PBE predicts that Ge2NbSi2Ti in F222 (uniaxial strain ε = -1% along [010]) has a volume of 15.3 Å³/atom.

rev-vdW-DF2 gives Ge4Se3Te in Pm a volume of 24.7 Å³/atom.

HSE06@PBE predicts that HfN4Si2 in Pm has a calculated band gap of 3.62 eV.

LDA predicts that cubic O3SnSr has a formation energy of -2.57 eV/atom.

In the lab, FeTe (P4/nmm) shows an ordered moment of 2.3 μB (for Fe, approximate). PW91 predicts that hexagonal FeTe in P6_3/mmc has a density of states within about 0.2 eV of the Fermi level of 0.997 states/eV per atom, a spin polarisation near the Fermi level of -33.00 % and a largest spin moment on one atom of 1.912 μB.

HSE06@PBE gives MgPbSe2 in P3m1 a calculated smallest direct gap of 1.964 eV.

PBE+D3(BJ) gives Ga2TeSe in P-6m2 (-3% uniaxial strain along [1-100]) a mean electron effective mass of 0.08 m_e.

LDA gives ordered HgS0.5Se0.5 in P3m1 a lowest optical phonon at the zone centre (negative if imaginary) of 20.85 cm⁻¹.

PET-OMat-S (machine-learned potential) predicts that B4CoFe3 in Pm has a bulk modulus of 263 GPa.

PBEsol gives ordered Hf0.75Zr0.25Se2 in Amm2 (remark: doubtful: the gap is so narrow that the bands may be crossed or inverted) a calculated smallest direct gap of 0.173 eV.

PBEsol gives MoO4Se in P2/m (5 GPa) a volume of 11.2 Å³/atom.

TPSS gives ordered In0.25Ga0.75As in P3m1 a volume of 24.8 Å³/atom.

PET-OMat-S (machine-learned potential) gives MnAs2O6 in P-31m a volume of 11.0 Å³/atom.

GFN1-xTB (tight binding) gives AsB5GaN5 in P3m1 a density of states within about 0.4 eV of the Fermi level of 0.346 states/eV per atom.

PET-MAD-S 1.6 (machine-learned potential) gives HfO8Ta3 in Pmmm (uniaxial strain ε = -3% along [010]) a volume of 11.7 Å³/atom.

RPBE predicts that Pb5SiSn2 in P3m1 has a density of states within about 0.2 eV of the Fermi level of 0.273 states/eV per atom.

PBE predicts that LaO in Fm-3m (on the lattice of CeO) has a density of states within about 0.2 eV of the Fermi level of 0.460 states/eV per atom and a mean Fermi velocity of 7.491 10⁵ m/s.

Measurements on HgTe (F-43m) find a bulk modulus of 47.59 GPa. optB88-vdW gives cinnabar HgTe a bulk modulus of 23 GPa.

LDA predicts that Mg2ZnO3 in P-3m1 (+2% uniaxial strain along [0001]) (remark: without LO-TO splitting) has a highest zone-center phonon frequency of 628 cm-1.

r2SCAN predicts that CN2Ti2V in C2/m (C2/m-type ordering) (remark: doubtful: it includes the strain energy of another functional's geometry) has an energy relative to the Immm order of -5.057 meV/atom.

MACE-MPA-0 (machine-learned potential) gives YCrO3 in Pnma (-1.5% biaxial strain in the (001) plane) (remark: not the ground state) an energy relative to the unstrained cell of 5.244 meV/atom and a mean in-plane stress, positive in tension of -4.958 GPa.

WC predicts that C4VZr3 in Pm-3m ((110) plane strained biaxially by +1%) has a density of states within about 0.2 eV of the Fermi level of 0.359 states/eV per atom.

PBE gives Hg3MgS3Se in Pm ((001) plane strained biaxially by -2%) a lattice constant a of 6.793 Å, a lattice constant b of 4.162 Å, a lattice constant c of 7.468 Å, a density of 6.301 g/cm³, a mean distance to the nearest neighbour of 2.542 Å and a shortest distance from Hg to its first shell of neighbours of 2.566 Å.

PBE gives AlGaIn2Sb4 in Cm a mean distance from the Sb site to its 4 nearest neighbours of 2.785 Å.

PBEsol gives LuO3Y in P2_1/m (lattice parameters set to LaLuO3 values) a mean distance to the nearest neighbour of 2.243 Å and a mean distance from the Y site to its 6 nearest neighbours of 2.366 Å.

When unstrained InAs (F-43m) is measured, the highest zone-centre phonon is 217 cm⁻¹ (at room temperature, by Raman scattering). LDA predicts that zinc-blende InAs in F-43m (+2% uniaxial strain along [111]) (remark: without LO-TO splitting) has a highest zone-center phonon frequency of 213 cm-1.

r2SCAN+D3(BJ) predicts that AsGaInP in R3m ((0001) plane strained biaxially by +1.2%) has a calculated smallest direct gap of 0.419 eV.

vdW-DF-cx gives GeO8Zr3 in Pmmm (remark: doubtful) a hole mass (harmonic mean over directions) of 1.040 m_e.

Experiment gives CuGaSe2 (chalcopyrite, I-42d) at ambient pressure a band gap of 1.7 eV (direct). HSE06 predicts that chalcopyrite CuGaSe2 in I-42d (at 2 GPa) has a calculated band gap of 1.42 eV.

rev-vdW-DF2 gives Ge3N4 in I-43d ((110) plane strained biaxially by -2.25%) (remark: doubtful) a hole mass (harmonic mean over directions) of 1.492 m_e.

Experiment gives K4CdP2 (R-3m) a highest zone-centre phonon of 355 cm⁻¹ (powder, far-infrared absorption). PET-OMat-S (machine-learned potential) gives K4CdP2 in R-3m (remark: without LO-TO splitting) a highest zone-center phonon frequency of 325 cm-1.

PBEsol predicts that Cu2NF in P-4m2 has a density of states within about 0.2 eV of the Fermi level of 0.336 states/eV per atom and a mean Fermi velocity of 3.435 10⁵ m/s.